DFT results

| Crystal | Space group | Case | Method | Result |
|---|---|---|---|---|
| KLaCuWO6 | P21/m | - | HSE | volume 13.4 Å³ per atom |
| Ba3Sc4O9 | R-3 | - | HSE | net magnetic moment 0.00 μB per atom |
| MnAlSi | C2/c | - | r²SCAN | volume 11.9 Å³ per atom |
| Mg3VO4 | P2/c | - | r2SCAN+U | bulk modulus 171 GPa |
| Tl2Ag2HfTe4 | P42/mcm | compare: mixture | PBEsol against the same mixture relaxed again | energy in PBEsol above the mixture of its competing phases 47 meV per atom |
| Hf3Re2N | P4132 | - | r²SCAN | density 16.01 g/cm³; energy above competing phases 102 meV/atom; cohesive energy 7.31 eV/atom; states at Fermi level 0.55 per eV per atom |
| Li4Mg5Zn16Se21Cl4 | I-4m2 | ion: Mn2+ | a hybrid's calculation of manganese's light (HSE06 ΔSCF on r2SCAN+U's structure, scaled to measurement) | energy of Mn²⁺'s emission 2.04 eV |
| Ca8As2S5 | Cmc21 | - | r2SCANh | computed least direct gap 1.59 eV; computed band gap with spin-orbit coupling 1.57 eV; density 2.79 g/cm³; energy above competing phases 37 meV/atom |